Simulation summary

* orthorhombic Cd$_{2}$ZrO$_{4}$ [Pbam]: SevenNet-l3i5 (machine-learned potential) formation energy from the elements -1.98 eV/atom
* zinc aluminate spinel, -3% biaxial strain in the (110) plane, other dimensions held: r²SCAN ε$_{s}$ 7.7; vs observed: unstrained ZnAl2O4 (Fd-3m): static permittivity 8.5 (ceramic, at 12.3 GHz)
* monoclinic NbWVC$_{3}$ [Cm]: r2SCAN+SOC formation energy from the elements -0.19 eV/atom
* rhombohedral BaSrTe$_{2}$ [R$\bar{3}$m], -1.5% uniaxial strain along [11-20]: PBEsol+D3 volume per atom 37.8 Å3/atom
* NaLaIn₂Cl₆ [R3]: evGW@r2SCAN theoretical minimum direct band gap 7.599 eV
* rhombohedral Ba$_{2}$AuCu [R3m]: r²SCAN lowest q = 0 optical phonon frequency ν$_{opt}$ (minus sign if imaginary) 47.02 1/cm
* cubic titanium disulfide [Fd$\bar{3}$m]: vdW-DF2 volume per atom 21.1 Å3/atom; vs observed: TiS2 (C2/m): volume 39.12 Å³/atom (diffraction)
* orthorhombic SrCuO$_{2}$ [Cmcm], -1% biaxial strain in the (010) plane: WC E$_{strained}$ − E$_{unstrained}$ 1.556 meV per atom, average in-plane normal stress (+ tensile, − compressive) -1.702 GPa
* Hf2Ir2BiSb [P-4m2]: PBEsol (remark: without LO-TO splitting) highest-frequency Γ mode without LO–TO splitting 190 1/cm
* orthorhombic SnSiC [Imm2]: PBEsol formation energy from the elements 0.59 eV/atom
* hexagonal Hf$_{4}$ZnInN$_{2}$ [P$\bar{6}$m2]: SevenNet-0 (machine-learned potential) C$_{44}$ 47.56 GPa, ν$_{H}$ 0.338, aggregate compressional wave velocity V$_{P}$ 4.220 km/s, polycrystalline transverse sound velocity 2.090 km/s, Debye temperature Θ$_{D}$ from the average sound velocity 275.5 K
* trigonal TaNb$_{2}$MoP$_{4}$ [P3m1]: r²SCAN volume per atom 15.5 Å3/atom
* tetragonal LaScPtSi$_{2}$ [I$\bar{4}$m2]: r2SCAN-L theoretical VBM–CBM gap 0.00 eV
* monoclinic CuNbO$_{3}$ [C2/m], -1.5% biaxial strain in the (100) plane: PBEsol volume per atom 13.5 Å3/atom; vs observed: unstrained CuNbO3 (C2/m): volume 13.54 Å³/atom (diffraction)
* orthorhombic yttrium niobate [Cmmm]: PBEsol theoretical minimum direct band gap 2.478 eV; vs observed: YNbO4 (C2/c): optical gap 4.3 eV (luminescence excitation spectrum)
* tetragonal TlNaS [P4/nmm]: PBEsol (remark: doubtful) orientationally averaged effective hole mass (harmonic average) 1.915 m_0